Computed values

tungstenite (tungsten disulfide) (P63/mmc), freestanding sheet, layer count 4 | revTPSS | E_vac − E_VBM 5.22 eV; vs experimental value: WS2 (R3m): ionisation energy 5.74 eV (film, 1 layer)
In2SeS (Cm), freestanding sheet, layer count 2 | PBEsol+D3(BJ) (remark: doubtful) | E_vac − E_VBM 5.79 eV
(010) lanthanum yttrium oxide surface (C2/m), 3.8 Å thick layer | DFT (PBE) | E_vac − E_VBM 4.20 eV
(100) tetragonal hafnia surface, 3.6 Å thick layer | WC | E_vac − E_VBM 6.16 eV
(11-20) Ga2NP surface (R3m), 5.3 Å thick layer | DFT (LDA) | E_vac − E_VBM 5.41 eV
SnGeSi (C2/m), (100) surface, 6.2 Å film, hydrogen-capped | DFT (r2SCAN) | E_vac − E_VBM 4.84 eV
(11-20) GeSi2C2Sn surface (P3m1), 3.5 Å thick layer | DFT (PBE) | E_vac − E_VBM 4.59 eV
Pt2TiTe2Se4, freestanding sheet | DFT (r2SCAN) (remark: doubtful) | E_vac − E_VBM 4.86 eV
GaInS2 (P63mc), freestanding sheet, layer count 2 | PBE+D3 (remark: doubtful) | E_vac − E_VBM 6.33 eV
(100) t-zirconium dioxide surface, 14.3 Å thick layer | DFT (PBEsol) | E_vac − E_VBM 5.77 eV
α-GeSe (Pnma), sheet, 2 layers | DFT (LDA) | E_vac − E_VBM 4.78 eV; vs experimental value: GeSe (orthorhombic (GeS-type, Pnma)): ionisation energy 5.47 eV (photoemission)
(110) lithium tetrafluoroaluminate surface (P-43m), 11.7 Å thick layer | DFT (PBEsol) | E_vac − E_VBM 9.73 eV
InGaP2 (P3m1), (11-20) surface, 6.1 Å film | DFT (PBE) | E_vac − E_VBM 5.52 eV
SnGe (R-3m), (0001) surface, 7.1 Å film, hydrogen-capped | rVV10 | E_vac − E_VBM 4.72 eV
(110) boron nitride surface (F-43m), 7.7 Å thick layer | PW91 | E_vac − E_VBM 6.65 eV
SnGeSeTe (Pmc21), sheet, 1 layer | PBE0@PBE (remark: doubtful) | E_vac − E_VBM 4.70 eV
(11-20) AlInPSb surface (R3m), 6.3 Å thick layer | DFT (LDA) | E_vac − E_VBM 5.18 eV
(100) β-gallium(III) oxide surface (C2/m), 11.8 Å thick layer | DFT (LDA) | E_vac − E_VBM 7.30 eV
zinc selenide, thin (110)-oriented layer, ca. 12 Å thick, outermost selenium exchanged for tellurium | DFT (PBE) | E_vac − E_VBM 5.13 eV
La2WO6 (R-3), (11-20) surface, 6.4 Å film | HSE06@PBE | E_vac − E_VBM 6.95 eV
(010) Zn2Hg3SeTe4 surface (Cm), 9.0 Å thick layer | DFT (LDA) | E_vac − E_VBM 5.31 eV
InAlO3 (Cc), (010) surface, 6.1 Å film | hybrid DFT (HSE06) | E_vac − E_VBM 7.54 eV
P-gold(I) bromide, freestanding sheet, layer count 2 | PBEsol+D3(BJ) | E_vac − E_VBM 5.28 eV
cadmium telluride, thin (110)-oriented layer, thickness: approx. 9 Å | HSE06@PBE | E_vac − E_VBM 5.68 eV